{"formula": "MnFe4Co3", "sg": "Cmm2", "case": "-1.5% biaxial strain in the (001) plane", "xc": "MEAM (force field)", "atomic volume [Å3/atom]": 11.3}
{"formula": "Fe5Co2MnNi2", "sg": "P4/mmm, no. 123", "xc": "PET-OMat-S (machine-learned potential)", "atomic volume [Å3/atom]": 11.4}
{"formula": "TiPtSi2", "sg": "Pm", "case": "+3% uniaxial strain along [100]", "xc": "PBEsol", "atomic volume [Å3/atom]": 15.2}
{"formula": "ordered Mg0.5Zn0.5O", "sg": "Ima2, no. 46", "xc": "MACE-MPA-0 (machine-learned potential)", "atomic volume [Å3/atom]": 12.3}
{"formula": "perovskite-type Sc3InB", "case": "at p = 6 GPa", "xc": "r2SCAN", "atomic volume [Å3/atom]": 19.3, "measured": "Sc3InB (Pm-3m) at ambient pressure: volume 18.96 Å³/atom (diffraction)"}
{"formula": "HfTi2C3", "sg": "C2/m", "xc": "PBE", "atomic volume [Å3/atom]": 11.0}
{"formula": "marcasite-type iron diphosphide", "case": "ε_biax = +4.5% in the (001) plane", "xc": "MACE-MPA-0 (machine-learned potential)", "atomic volume [Å3/atom]": 13.2}
{"formula": "TaWCN", "sg": "P3m1, no. 156", "xc": "LDA", "atomic volume [Å3/atom]": 10.4}
{"formula": "Mg3V9FeSi5", "sg": "P-62m, no. 189", "xc": "PBE", "atomic volume [Å3/atom]": 14.7}
{"formula": "Sb4Ga3BN8", "sg": "Pm, no. 6", "xc": "PET-OMat-S (machine-learned potential)", "atomic volume [Å3/atom]": 16.5}
{"formula": "Hf3ScTi4Si8", "sg": "Pm, no. 6", "xc": "PBEsol", "atomic volume [Å3/atom]": 15.7}
{"formula": "CuZn2ScSe4", "sg": "I-42m, no. 121", "xc": "LDA", "atomic volume [Å3/atom]": 22.4}
{"formula": "CoPt2Cu", "sg": "P2/m, no. 10", "xc": "MACE-MPA-0 (machine-learned potential)", "atomic volume [Å3/atom]": 13.9}
{"formula": "magnesium chromate(VI)", "sg": "Cmcm, no. 63", "case": "-2% [001] uniaxial strain", "xc": "PBEsol", "atomic volume [Å3/atom]": 11.9, "measured": "unstrained MgCrO4 (Cmcm): volume 11.78 Å³/atom (diffraction)"}
{"formula": "Cd6SeTe5", "sg": "P-3m1", "xc": "PBEsol", "atomic volume [Å3/atom]": 26.3}
{"formula": "rock-salt zirconium mononitride", "xc": "RPBE", "atomic volume [Å3/atom]": 12.4, "measured": "volume 11.99 Å³/atom (diffraction)"}
{"formula": "wurtzite indium(III) arsenide", "case": "-2% [1-100] uniaxial strain", "xc": "PBE", "atomic volume [Å3/atom]": 29.4, "measured": "unstrained InAs (F-43m): volume 27.79 Å³/atom (diffraction)"}
{"formula": "CaGa2P2", "sg": "P63/mmc", "case": "at 2 GPa", "xc": "PBE", "atomic volume [Å3/atom]": 20.8}
{"formula": "HfZrGe2Se8", "sg": "C222, no. 21", "case": "at p = 1 GPa", "xc": "PBE", "remark": "doubtful: it relaxed to a cell whose proportions differ from the given one's by over 8%", "atomic volume [Å3/atom]": 26.9}
{"formula": "LaFeCu4Sn", "sg": "Pnma, no. 62", "xc": "PBE", "atomic volume [Å3/atom]": 16.7}
{"formula": "alpha-caustic soda", "sg": "Cmcm, no. 63", "case": "relaxed from P21/m", "xc": "PBEsol+D3", "remark": "doubtful: it relaxed to a cell whose proportions differ from the given one's by over 8%", "atomic volume [Å3/atom]": 9.8, "measured": "NaOH (P21/m): volume 10.98 Å³/atom (diffraction)"}
{"formula": "CsLiH4SO5", "sg": "Cm", "case": "-3% biaxial strain in the (001) plane", "xc": "PBE", "atomic volume [Å3/atom]": 12.9, "measured": "unstrained CsLiH4SO5 (Cm): volume 12.84 Å³/atom (diffraction)"}
{"formula": "SrFeNO2", "sg": "P4/mmm, no. 123", "xc": "PBE", "atomic volume [Å3/atom]": 11.5}
{"formula": "Hg2CdSTe2", "sg": "Imm2, no. 44", "xc": "PBE", "atomic volume [Å3/atom]": 33.2}
{"formula": "SnGe2Si3N8", "sg": "Pm, no. 6", "case": "-2% [100] uniaxial strain", "xc": "SevenNet-0 (machine-learned potential)", "atomic volume [Å3/atom]": 12.2}
{"formula": "WC2SiO8", "sg": "P3, no. 143", "xc": "rev-vdW-DF2", "atomic volume [Å3/atom]": 18.3}
{"formula": "cubic scandium mononitride", "xc": "SCAN", "atomic volume [Å3/atom]": 11.3, "measured": "volume 11.39 Å³/atom (diffraction)"}
{"formula": "CeAlGe", "sg": "I4_1md, no. 109", "case": "+1.5% [100] uniaxial strain", "xc": "PBEsol", "atomic volume [Å3/atom]": 21.7}
{"formula": "anti-K2NiF4-type Ca4Sb2O", "xc": "PBE", "atomic volume [Å3/atom]": 26.0, "measured": "volume 25.53 Å³/atom (diffraction)"}
{"formula": "LuTa3O9", "sg": "P2_1/m, no. 11", "case": "ε_biax = -0.75% in the (100) plane", "xc": "PBEsol", "atomic volume [Å3/atom]": 12.0}
{"formula": "CdZnSeTe", "sg": "R3m, no. 160", "xc": "Stillinger-Weber (force field)", "atomic volume [Å3/atom]": 28.1}
{"formula": "PdNi2C2", "sg": "Cmcm, no. 63", "xc": "PBE", "atomic volume [Å3/atom]": 10.6}